Computed values

compound, symmetry, functional, result, measured
Be4TeSe3, P3m1, HSE06, computed direct gap Eg^dir 3.36 eV, -
copper zirconium sulfide Cu4ZrS4, P-43m, HSE06, computed direct gap Eg^dir 2.97 eV, -
Na3MgSbTe, P4/nmm, HSE06, computed direct gap Eg^dir 2.12 eV, -
barium scandium oxide Ba2Sc2O5, Ima2, HSE06, computed direct gap Eg^dir 4.21 eV, -
Pb4SF6, P-43m, r²SCAN, computed direct gap Eg^dir 3.18 eV, -
lanthanum chromium hydride La2CrH6, Fm-3m, HSE06, computed direct gap Eg^dir 0.88 eV, -
Be4P6N12S, Cm, HSE06, computed direct gap Eg^dir 4.66 eV, -
calcium actinium iodide CaAcI5, P2/m, HSE06, computed direct gap Eg^dir 3.11 eV, -
boron nitride, P63/mmc, r2SCAN+D4, computed direct gap Eg^dir 4.72 eV, "BN (hexagonal (layered), P63/mmc): smallest direct gap = 6.42 eV (film, 300 K, photocurrent excitation spectroscopy)"
Zn2OF2, P-3m1, HSE06, computed direct gap Eg^dir 4.13 eV, -
Ca3S2F2, R-3m, PBEsol, computed direct gap Eg^dir 3.56 eV, -
InBO2, Cmc21, HSE06, computed direct gap Eg^dir 2.33 eV, -
TlYO2Br2, P21/m, HSE06, computed direct gap Eg^dir 2.90 eV, -
lead titanium oxide PbTi2O6, P42/mnm, HSE06+D3, computed direct gap Eg^dir 2.55 eV; mass per unit volume 6.60 g cm⁻³; signed distance to the hull of all other phases (positive above) 54 meV atom⁻¹, -
cesium lutetium oxide CsLuO2, P21/m, r²SCAN, computed direct gap Eg^dir 1.86 eV, -
sodium lanthanum titanium oxide NaLaTiO4, P4/nmm, r²SCAN, computed direct gap Eg^dir 3.14 eV, -
potassium beryllium phosphide KBe4P3, P4/mmm, HSE06, computed direct gap Eg^dir 1.65 eV, -
barium strontium sulfide BaSr2S3, I4/mmm, HSE06, computed direct gap Eg^dir 3.39 eV, -
Be4B6O12Te, I-43m, r²SCAN, computed direct gap Eg^dir 6.89 eV, -
Al2O2Te, Cmmm, HSE06, computed direct gap Eg^dir 1.39 eV, -
potassium lanthanum beryllium nitride KLaBe4N4, P4/nbm, HSE06, computed direct gap Eg^dir 3.10 eV, -
lithium magnesium tantalum oxide Li12MgTa4O17, I4/m, HSE06, computed direct gap Eg^dir 4.26 eV, -
LiGaSi2N4, Pm, HSE06, computed direct gap Eg^dir 3.73 eV, -
K4SiO4, P-421c, r²SCAN, computed direct gap Eg^dir 4.01 eV, -
SrB4N4Te, P21/m, HSE06, computed direct gap Eg^dir 2.21 eV, -
BiSb3Se6, Pmc21, HSE06, computed direct gap Eg^dir 1.41 eV, -
lithium bismuthate, C2/m, HSE06, computed direct gap Eg^dir 2.56 eV, LiBiO3 (Pccn): optical gap = 1.8 eV (diffuse reflectance)
defect chalcopyrite zinc gallium selenide, I-4, HSE06+D3, computed direct gap Eg^dir 2.65 eV; mass per unit volume 5.35 g cm⁻³; signed distance to the hull of all other phases (positive above) -29 meV atom⁻¹, "band gap = 2.2 eV (defect chalcopyrite, 298 K, approximate), density = 5.21 g/cm³ (defect chalcopyrite, structure assignment uncertain)"
ThCr2Si2-type BaCu2S2, -, HSE06, computed direct gap Eg^dir 1.44 eV, "BaCu2S2 (α, Pnma): band gap = 2.3 eV"
rubidium hafnium oxide Rb2HfO3, Pnma, HSE06, computed direct gap Eg^dir 4.98 eV; mass per unit volume 5.62 g cm⁻³; signed distance to the hull of all other phases (positive above) -48 meV atom⁻¹, -
Al2TeO6, P-31m, HSE06, computed direct gap Eg^dir 3.67 eV, -
thallium copper beryllium selenide TlCuBeSe2, Pmc21, HSE06, computed direct gap Eg^dir 1.69 eV, -